Simulation summary

DFT-PBEsol gives Rh2ZnPdBi8 (#47) a volume of 25 Å³ per atom.

MS-PBEl gives Cu4Al (#87) a volume of 12 Å³ per atom.

BLYP gives NaInGa4Se8 (#111) a volume of 30 Å³ per atom.

MACE-MPA-0 (machine-learned potential) gives anti-rutile dititanium nitride a volume of 12 Å³ per atom. Measurements on Ti2N (P42/mnm) find a volume of 12.37 Å³/atom (diffraction).